Simulation summary

In the lab, SiTe (amorphous) shows an optical gap of 1.24 eV (mobility edge to mobility edge transition, pump-probe reflectivity). We ran MS1 on SiTe (space group C2) and found that its theoretical E_gap is 0.61 eV.
When a (110)-oriented Sr2Ir surface (space group Fm-3m) (10.1 Å thin film) is calculated with r²SCAN+D3(BJ)-ATM, the theoretical E_gap is 0.00 eV.
When a (110)-oriented TaMo2 surface (space group P4/mmm) (9.0 Å thin film) is calculated with r²SCAN+SOC, the theoretical E_gap is 0.00 eV.
When the (100) surface of LuAu3 (space group Pmmn) (7.4 Å film) is calculated with BEEF-vdW, the theoretical E_gap is 0.00 eV.
When the (100) surface of BaGa3Al (space group I4mm) (9.1 Å film) is calculated with rev-vdW-DF2, the theoretical E_gap is 0.00 eV.
When a (110)-oriented chalcopyrite CuBSe2 surface (space group I-42d) (7.4 Å thin film) is calculated with WC, the theoretical E_gap is 1.34 eV.
We ran HSE06 hybrid DFT on a (110)-oriented Fr2RbLuF6 surface (space group Fm-3m) (10.2 Å thin film) and found that its theoretical E_gap is 6.84 eV.
We ran DFT-LDA on a (11-20)-oriented CdHgO2 surface (space group R-3m) (3.5 Å thin film) and found that its theoretical E_gap is 1.49 eV.
When the (100) surface of BaAl2Ge2 (space group I4/mmm) (8.5 Å film) is calculated with vdW-DF2, the theoretical E_gap is 0.00 eV.
When a two-dimensional structure of Hf4S7Se (space group Cm) (2 monolayers) is calculated with HSE06+D3(BJ), the theoretical E_gap is 1.83 eV.
When CsBaTeF (space group P4/nmm) is calculated with r2SCAN meta-GGA, the theoretical E_gap is 1.55 eV.
When a (11-20)-oriented KClF6 surface (space group R-3) (11.2 Å thin film) is calculated with TASK, the theoretical E_gap is 3.63 eV.
We ran HLE16 on the (010) surface of Ba2HgAsSb (space group P21/m) (7.1 Å film) and found that its theoretical E_gap is 0.60 eV.
We ran HSE06 hybrid DFT on InGaAl2B2P6 (space group P1) and found that its theoretical E_gap is 1.46 eV.
When Cu4Hg2SnGeS8 (space group Amm2) is calculated with PBEsol0, the theoretical E_gap is 1.56 eV.
We ran DFT (PBEsol) on PbAl2SnO6 (space group Amm2) and found that its theoretical E_gap is 1.25 eV.
When MnFe3Co (space group Cmmm) is calculated with HISS, the theoretical E_gap is 0.00 eV.
We ran HSE12s on Pt2PdTe6 (space group P-31m) and found that its theoretical E_gap is 0.00 eV.
When Mg0.2Zn0.8O (wurtzite, P63mc) is measured, the band gap is 3.58 eV (film, 300 K, UV-Vis transmittance and reflectance). When a (010)-oriented MgZn4O5 surface (space group Immm) (4.3 Å thin film) is calculated with HISS, the theoretical E_gap is 3.57 eV.
When Y8InSe4 (space group I4/m) is calculated with HSE06 hybrid DFT, the theoretical E_gap is 0.00 eV.
Experimentally, FePt (P4/mmm) has a band gap of 0 eV (metallic, no gap). When FePt (space group C2/m) is calculated with r²SCAN-L, the theoretical E_gap is 0.00 eV.
When a (10-10)-oriented Sc3Rh2In3 surface (space group P-62m) (12.8 Å thin film) is calculated with HSE06 hybrid DFT, the theoretical E_gap is 0.00 eV.
When Sn2GeCl8 (space group P21/c) is calculated with DD-RSH-CAM+SOC, the theoretical E_gap is 3.19 eV.
We ran DFT (PBEsol) on La3Au3Al5Ga (space group Cm) and found that its theoretical E_gap is 0.00 eV.
When a (11-20)-oriented CsY2TlSe4 surface (space group P-6m2) (10.3 Å thin film) is calculated with optPBE-vdW, the theoretical E_gap is 1.76 eV.
When RbAlF2Cl2 (space group P4/mmm) is calculated with HSE06 hybrid DFT, the theoretical E_gap is 6.45 eV.
When a (010)-oriented Cs2SrPb2Se4 surface (space group C2/m) (8.6 Å thin film) is calculated with r2SCAN meta-GGA, the theoretical E_gap is 2.13 eV.
We ran HISS+SOC on wurtzite-derived Mg2SbN3 (space group Cmc21) and found that its theoretical E_gap is 3.56 eV.
We ran HSE06 hybrid DFT on W4C3 (space group R-3m) and found that its theoretical E_gap is 0.00 eV.
When a (100)-oriented CaZnPtGe2 surface (space group I-4m2) (8.3 Å thin film) is calculated with HSE06 hybrid DFT, the theoretical E_gap is 0.00 eV.
When a (10-10)-oriented Sr2PtIn6 surface (space group P-3m1) (11.4 Å thin film) is calculated with HSEsol, the theoretical E_gap is 0.00 eV.
We ran r2SCAN meta-GGA on a (110)-oriented Sn5As4P surface (space group I4/mmm) (11.3 Å thin film) and found that its theoretical E_gap is 0.00 eV.